Simulation summary

With optB88-vdW, we obtain for orthorhombic Ti₂PtPd (Cmmm, no. 65) a formation energy of -0.74 eV/atom.

With hybrid DFT (HSE06), we obtain for tetragonal La₃Zn₂Ga (P4/mmm, no. 123) (+1.5% (100) biaxial strain) a lowest optical phonon at the zone centre (negative if imaginary) of 56.13 cm⁻¹.

With EAM (force field), we obtain for tetragonal TiPtAuCu (I-4m2, no. 119) a bulk modulus of 169 GPa.

Calculations on In2Ga3P3As2 (R3m) (+1% biaxial strain in the (11-20) plane) with HSE03 yield a volume of 23.9 Å³/atom.

With DFT (r2SCAN), we obtain for rhombohedral Y₆TeO₁₂ (R-3, no. 148) a volume of 13.6 Å³/atom.

Calculations on trigonal Ta₂Mo₂CN (P-3m1, no. 164) with PET-MAD-S 1.6 (machine-learned potential) yield a shear modulus (Hill average) of 68.39 GPa, a Young's modulus (Hill average) of 187.4 GPa, an elastic constant C11 of 312.5 GPa, an elastic constant C12 of 152.9 GPa, an elastic constant C13 of 222.5 GPa and an elastic constant C33 of 410.8 GPa.

With r2SCAN0, we obtain for orthorhombic manganese(II) oxide (MnO) (Cmc2₁, no. 36) (-3% (001) biaxial strain) a largest spin moment on one atom of 4.234 μB, an energy relative to the unstrained cell of 11.05 meV/atom and a mean in-plane stress, positive in tension of -4.600 GPa. In experiments on unstrained MnO (Fm-3m), the ordered moment is 5 μB (for Mn, neutron diffraction).

Calculations on PdCd2 (P-3m1) with SevenNet-0 (machine-learned potential) yield an elastic constant C44 of 18.58 GPa, a Poisson's ratio (Hill average) of 0.404, a longitudinal speed of sound in a polycrystal of 3.341 km/s, a transverse speed of sound in a polycrystal of 1.343 km/s and an elastic Debye temperature of 168.5 K.

With rSCAN, we obtain for trigonal Ti₃CN₂ (P-3m1, no. 164) (remark: doubtful: it includes the strain energy of another functional's geometry) a formation energy of -1.71 eV/atom.

Calculations on orthorhombic copper(I) dicyanamide (CuC₂N₃) (Cmcm, no. 63) (+2% equibiaxial strain in (001), other strain components zero) with HSE06+D3 (remark: without LO-TO splitting) yield a highest zone-center phonon frequency of 2491 cm-1. When unstrained CuC2N3 (Cmcm) is measured, the highest zone-centre phonon is 2294 cm⁻¹ (powder, Raman and infrared spectroscopy).

Calculations on trigonal BaSrAg₂P₂ (P-3m1, no. 164) with DFT (r2SCAN) (remark: without LO-TO splitting) yield a highest zone-center phonon frequency of 229 cm-1.

With rev-vdW-DF2, we obtain for 1T-platinum disulfide (P-3m1, no. 164) (+0.75% [1-100]/[0001] shear strain) an energy relative to the unstrained cell of 0.115 meV/atom and a shear stress of 0.269 GPa.

Calculations on trigonal SnGe₅ (P3m1, no. 156) with GFN1-xTB (tight binding) yield a lowest optical phonon at the zone centre (negative if imaginary) of 36.77 cm⁻¹.

With DFT (r2SCAN), we obtain for trigonal KRhSe₂ (P-3m1, no. 164) a mean electron effective mass of 0.37 m_e.

Calculations on orthorhombic Ag₂SiSe₂Te (Cmc2₁, no. 36) with PET-OMat-S (machine-learned potential) yield a volume of 27.4 Å³/atom.

With DFT (r2SCAN), we obtain for SbTeSe (C2/m) a volume of 31.7 Å³/atom.

With PET-MAD-S 1.6 (machine-learned potential), we obtain for tetragonal Sr₃AsFBr₂ (P4/mmm, no. 123) a bulk modulus of 32 GPa.

With DFT-LDA, we obtain for Al3GaTiO8 (Cm) (remark: doubtful) a mean electron effective mass of 1.95 m_e.

With PET-OMat-S (machine-learned potential), we obtain for rhombohedral GaAlN₂ (R3m, no. 160) a volume of 11.2 Å³/atom.

With hybrid DFT (HSE06), we obtain for tetragonal In₄NAs₂Bi (I-4, no. 82) a volume of 26.5 Å³/atom.

Calculations on triclinic Mg₂AsP₇ (P1, no. 1) with DFT (r2SCAN) yield a volume of 20.1 Å³/atom.

With PET-MAD-S 1.6 (machine-learned potential), we obtain for tetragonal Ag₄Au₂TaNbS₈ (P-4m2, no. 115) a formation energy of -0.54 eV/atom.

Calculations on Mn2FeGa (P4/mmm) with BEEF-vdW (remark: doubtful) yield a lowest optical phonon at the zone centre (negative if imaginary) of 139.1 cm⁻¹.

With HSE06+D3, we obtain for orthorhombic SiSSe (Ima2, no. 46) (+2% (010) biaxial strain) (remark: without LO-TO splitting) a highest zone-center phonon frequency of 591 cm-1.

Calculations on trigonal Ga₂AlPSb₂ (P3m1, no. 156) (uniaxially strained by +1.5% along [1-100], zero transverse strain) with r2SCAN-L yield a density of states within about 0.2 eV of the Fermi level of 0.037 states/eV per atom.

Calculations on orthorhombic Y₂Mn₂FeCoGe₄ (C222, no. 21) with MACE-MPA-0 (machine-learned potential) (remark: without LO-TO splitting) yield a highest zone-center phonon frequency of 237 cm-1.

With DFT (PBEsol), we obtain for orthorhombic Bi₄Se₃O₄ (Amm2, no. 38) (-1.2% (010) biaxial strain) a calculated band gap of 0.51 eV.

With DFT (PBEsol), we obtain for La2OTeS (Ima2) (remark: doubtful) a static dielectric constant of 27.3.

Calculations on Li2GaAlO4 (I-4) with MACE-MPA-0 (machine-learned potential) (remark: without LO-TO splitting) yield a highest zone-center phonon frequency of 696 cm-1.

Calculations on rhombohedral GeSb₂S₂Te₂ (R3m, no. 160) (+3.6% [11-20]/[0001] shear strain) with rVV10 (remark: without LO-TO splitting) yield a highest zone-center phonon frequency of 233 cm-1.

With DFT (PBEsol), we obtain for tetragonal Mg₄NbSO₄ (I4/m, no. 87) a bulk modulus of 137 GPa.

With HSE06+BSE, we obtain for scheelite strontium tungstate (I4₁/a, no. 88) (uniaxial strain ∥ [110]: -1.6%) a binding energy of the lowest direct exciton of 1.778 eV, an energy of the lowest bright exciton of 4.612 eV and a refractive index at 589 nm with excitons of 1.951. Experimentally, unstrained SrWO4 (I41/a) has a refractive index of 1.8618 (at 589 nm, in the basal plane).